| Crystal | Symmetry | experimental value | Theory | Bulk modulus [GPa] |
|---|---|---|---|---|
| RhIr$_{5}$ | No. 65 | - | DFT (r2SCAN) | 363 |
| LiMgPd2 | Fm-3m | - | DFT (r2SCAN) | 94 |
| CdAlAsSe | No. 160 | - | DFT (r2SCAN) | 63 |
| geikielite (MgTiO3) | R-3 | bulk modulus = 161 GPa (single crystal, high-pressure single-crystal X-ray diffraction) | r2SCAN+U | 179 |
| Hf3C2 | Fddd | - | DFT (r2SCAN) | 180 |
| Co$_{6}$AlSi | No. 123 | - | DFT (r2SCAN) | 208 |
| CdI2-type ZrSe$_{2}$ | - | - | r2SCAN+rVV10 | 34 |
| W$_{3}$B$_{2}$ | No. 141 | - | DFT (r2SCAN) | 350 |
| pyrochlore In$_{2}$Ir$_{2}$O$_{7}$ | - | - | r2SCAN+rVV10 | 224 |
| BiZnVO5 | P21/c | - | r2SCAN+U | 73 |
| VPd$_{6}$Au | No. 123 | - | DFT (r2SCAN) | 182 |
| YNi$_{4}$Zn$_{8}$ | No. 139 | - | DFT (r2SCAN) | 126 |